Computed values

According to DFT-PBEsol, monoclinic scandia has a volume per atom of 11 Å^3/atom. When Sc2O3 (Ia-3) is measured, the volume is 11.89 Å³/atom (296 K, diffraction). At the DFT-PBEsol level, Ga5Al3P5As3 (P3m1, No. 156) shows a volume per atom of 21 Å^3/atom. According to DFT (r2SCAN), AgHg2GaS4 (I-42m, No. 121) has a volume per atom of 24 Å^3/atom. At the r2SCAN+D3(BJ) level, CuNCO (Cmcm, No. 63) (remark: doubtful) shows a volume per atom of 13 Å^3/atom. According to DFT (r2SCAN), CaScCu2Ga2 (P-3m1, No. 164) has a volume per atom of 18 Å^3/atom. According to B3LYP, Sr4Te3 (R-3m) (-1% uniaxial strain along [11-20]) has a volume per atom of 43 Å^3/atom. At the SG4 level, RhPd2In3 (P4/mmm, No. 123) shows a volume per atom of 17 Å^3/atom. At the mBEEF level, Ba2PdCuSb2 (P-6m2, No. 187) shows a volume per atom of 30 Å^3/atom. According to LDA+U, HfTiS6 (Pm) has a volume per atom of 18 Å^3/atom. According to DFT (r2SCAN), Sr2Ge (Fm-3m) (-0.5% uniaxial strain along [111]) has a volume per atom of 37 Å^3/atom. Experiment gives unstrained Sr2Ge (Pnma) a volume of 33.67 Å³/atom (diffraction). According to rVV10, rhenium nitride tetrachloride (I4, No. 79) has a volume per atom of 23 Å^3/atom. According to PET-OMAD-S (machine-learned potential), antifluorite Be2Si has a volume per atom of 12 Å^3/atom. At the SCAN level, Ga2AlP2As (I-4m2, No. 119) shows a volume per atom of 21 Å^3/atom. According to MACE-MPA-0 (machine-learned potential), silver(I) oxide (Fm-3m, No. 225) has a volume per atom of 16 Å^3/atom. Experimentally, Ag2O (Pn-3m) has a volume of 17.50 Å³/atom (diffraction). According to PET-OMat-S+D3(BJ) (machine-learned potential), silicon tetrafluoride (I-43m, No. 217) has a volume per atom of 16 Å^3/atom. Experiment gives it a volume of 15.83 Å³/atom (diffraction). According to MACE-MPA-0 (machine-learned potential), Fe3Sn (Immm) has a volume per atom of 14 Å^3/atom. Experimentally, Fe3Sn (P63/mmc) has a volume of 13.98 Å³/atom (diffraction).